Simulation summary

tetragonal Ba₂Al₇Sn [P4̄m2] by OFR2 => mean atomic volume 24.1 A^3/atom
Zr3PtSe8 [P-3m1], at 1.5 GPa by rVV10 => mean atomic volume 24.1 A^3/atom
cubic perovskite SrHfO₃, under an applied pressure of 10 GPa by rSCAN => mean atomic volume 13.3 A^3/atom
rhombohedral Sr₂CuO₂I [R3̄m] by GGA-PBEsol => mean atomic volume 23.4 A^3/atom
rhombohedral SrMgSe₂ [R3̄m], biaxial ε_∥ = +0.5%, (0001) plane by GGA-PBEsol => mean atomic volume 24.9 A^3/atom
monoclinic MgCd₂Zn₄O₇ [Cm], biaxial ε_∥ = -1%, (001) plane by r²SCAN => mean atomic volume 10.6 A^3/atom
orthorhombic Ca₂GeO₄ [Fddd] by r²SCAN => mean atomic volume 13.9 A^3/atom [lab value: Ca2GeO4 (Pnma): volume = 14.46 Å³/atom (295 K, diffraction)]
monoclinic V₃Zn₆AlGa₂ [C2/m] by GGA-PBEsol => mean atomic volume 13.5 A^3/atom